Simulation summary

Q: What does SevenNet-l3i5+D3(BJ) (machine-learned potential) give for LaYO3 (P3m1) (under biaxial strain of -1% in the (10-10) plane)?
A: The volume per atom is 14.9 Å^3/atom.

Q: What does DFT-r2SCAN give for Ni2Cu3Al3 (P4mm)?
A: The mean density of states in a window of roughly ±0.2 eV centred on E_F is 0.378 states/eV per atom.

Task: estimate the PBE+D3(BJ) result for CdI2-type ZrSe2 (cell parameters taken from SnSe2).
Answer: bulk modulus K 29 GPa

Task: estimate the DFT-r2SCAN result for KH2PO3Te (Cm) (uniaxial strain ε = -1.2% along [010]).
Answer: volume per atom 16.4 Å^3/atom

Q: What does DFT-PBE give for Pb3CdSeTe3 (Pmmm) (remark: without LO-TO splitting)?
A: The highest optical phonon frequency at Γ is 117 cm⁻¹.

Task: estimate the PET-OMat-S (machine-learned potential) result for trigonal Te (P3121) (+2% biaxial strain in the (0001) plane) (remark: without LO-TO splitting).
Answer: highest optical phonon frequency at Γ 134 cm⁻¹
Experiment gives unstrained Te (P3221) a highest zone-centre phonon of 141 cm⁻¹ (Raman at room temperature).

Q: What does DFT-r2SCAN give for Hf3SnO8 (P-43m)?
A: The volume per atom is 10.9 Å^3/atom.

Q: What does PET-OMat-S (machine-learned potential) give for YGaAlN3 (P3m1)?
A: The E_f is -0.97 eV per atom.

Q: What does PBE0@PBE give for HfO2 (Pca21)?
A: The calculated bandgap is 7.04 eV.
Measurements on HfO2 (monoclinic, P21/c) find a band gap of 5.8 eV.

Task: estimate the PET-MAD-S 1.6 (machine-learned potential) result for MgSO4 (Cmcm) (-1.5% biaxial strain in the (001) plane).
Answer: strain energy per atom 3.156 meV/atom and mean biaxial stress (tension positive) -3.119 GPa

Q: What does vdW-DF2 give for HfZrNbSe6 (P3m1) (remark: doubtful: it includes the strain energy of another functional's geometry)?
A: The E_f is -1.08 eV per atom.

Task: estimate the DFT-PBEsol result for Cs2AuF4 (I4/mmm) (remark: doubtful: it includes the strain energy of another functional's geometry).
Answer: E_f -1.94 eV per atom